Calculated properties

HSEsol run on orthorhombic dinickel silicide finished: elastic constant C33 = 397 GPa, elastic constant C44 = 70.7 GPa, elastic constant C66 = 100 GPa
HSE06+D3 run on zinc-blende CdTe (space group F-43m) (remark: without LO-TO splitting) finished: top optical phonon = 150 cm-1; vs observed: highest zone-centre phonon 141 cm⁻¹ (Raman scattering)